## Ag2AlBSe4 in I-4
HSE results
theoretical E_gap: 2.35 eV

## Ba2ZnO2Cl2 in C2/m
HSEsol results
theoretical E_gap: 5.50 eV

## CsAg(NO3)2 in C2/m
HSE results
theoretical E_gap: 4.49 eV

## SbS2 in P21
HSE results
theoretical E_gap: 1.71 eV

## lukkulaisvaaraite (Ag2Pd14Te9)
HSE results
theoretical E_gap: 0.00 eV

## La3Au3Sb4 in I-43d
r2SCAN+rVV10 results
theoretical E_gap: 0.75 eV
measured: band gap 0.15 eV (polycrystal, optical reflectivity)

## CoTi2O5 in Cmcm
r2SCANh results
theoretical E_gap: 2.51 eV

## Ba3GeO4 in Pmn21
HSE results
theoretical E_gap: 3.59 eV